Computed values

crystal  space group  system  functional  remark  computed minimum direct band gap [eV]  observed
Sc₂InGaS₆  Cm  (001) biaxial strain, ε = +2%  DFT (LDA)  -  1.547  -
baddeleyite-type hafnium oxide  -  (010) biaxial strain, ε = -0.5%  DFT-r2SCAN  -  4.647  unstrained HfO2 (monoclinic, P21/c): smallest direct gap 5.61 eV (powder, 300 K, diffuse reflectance)
cubic diamond (carbon)  -  +1% biaxial strain in (111), no Poisson relaxation  GW (G0W0 from PBE)  -  7.256  unstrained C (Fd-3m): smallest direct gap 7.3 eV (ultraviolet reflectance with Kramers-Kronig analysis)
aluminum nitride  P6̄m2  -  HSE06@PBE  -  2.805  AlN (F-43m): smallest direct gap 5.93 eV (film, spectroscopic ellipsometry)
stannite CZTSe  -  -  PBE0  -  1.261  Cu2ZnSnSe4 (tetragonal, I-4): band gap 1.0 eV
MgSn5O6  Cm  -  HSE06@PBE  -  1.848  -
wurtzite cadmium selenide  -  -  mBJ  -  2.024  band gap 1.7 eV (hexagonal)
cubic perovskite lead metastannate  Pm3̄m  -  GW (G0W0 from PBE)  -  3.801  PbSnO3 (Fd-3m): band gap 2.8 eV (powder, UV-vis diffuse reflectance)
PZT 50/50  P4mm  -  DFT-HSE06  -  4.024  -
Sb₂WO₆  Aea2  (010) biaxial strain, ε = +4.5%  rSCAN  doubtful  2.338  Sb2WO6 (P-1): band gap 2.38 eV (nanostructure, UV-vis absorption edge of a suspension)
gallium phosphate  C222₁  -  HSE06@PBE  -  6.304  GaPO4 (P3121): band gap 7.1 eV
KNiO₂  I4̄2d  -  DFT (LDA)  doubtful: the gap is so narrow that the bands may be crossed or inverted  0.306  -
magnesium hafnate  I4/mcm  -  DFT-PBEsol  -  1.970  -
molybdenum ditelluride  -  two-dimensional crystal, εyy = +1.6%, other strain components zero, y in-plane and ⊥ shortest lattice vector  HSE06@PBE  -  1.666  -
Zr₃HfO₈  Pmmm  -  LAK  -  4.033  -
PtSnSe  P2₁3  -  vdW-DF-cx  -  0.706  -
cesium tetrachloromercurate  P2₁  (010) biaxial strain, ε = -1.6%  DFT (LDA)  -  2.812  -
rock-salt lithium fluoride  -  +0.5% uniaxial deformation along [001]  PBEsol+D3  -  9.190  unstrained LiF (rock salt, Fm-3m): band gap 13.7 eV (mostly low-temperature values)
MgZn₂O₃  I4̄m2  +1% biaxial strain in (100), no Poisson relaxation  HSE06@PBE  -  3.160  MgZn2O3 (alloy, P63mc): band gap 3.99 eV (film, optical transmission)
Lu₄Y₂O₉  R3  keeping the La₄Y₂O₉ lattice  DFT-PBEsol  -  3.173  -
TaNbO₅  Pmc2₁  -  PBE0@PBE  -  5.337  -
HfZrGe₄Si₂O₁₆  C2/m  (001) biaxial strain, ε = -0.75%  DFT-PBE  -  1.834  -
In2GaAl3S9  -  sheet  HSEsol  -  2.509  -
gallium vanadate  Cmmm  -  DFT-PBE  -  0.430  -
Cd₂HgTe₃  P3m1  strained +2.25% in shear between [11̄00] and [112̄0]  DFT-r2SCAN  -  0.345  -
Pb₄S₂SeTe  Pm  (100) biaxial strain, ε = +0.75%  PBE0@PBE  -  1.365  -
CuTe2Cl  -  sheet  DFT-PBE  -  1.131  -
alpha-bismuth triborate  -  (100) biaxial strain, ε = +2.25%  GW (G0W0 from PBE)  -  6.092  -
LiScAs₂O₇  C2  -  DFT-HSE06  -  5.428  -
gallium nitride  P6₃/mmc  -  GW (G0W0 from PBE)  -  2.651  GaN (wurtzite, P63mc): band gap 3.51 eV (2 K)
BiSbTe3  Cc  -  DFT-PBEsol  -  0.435  -
titanium dioxide  P4₂/nmc  -  GW (G0W0 from PBE)  -  3.919  TiO2 (anatase, I41/amd): smallest direct gap 3.5 eV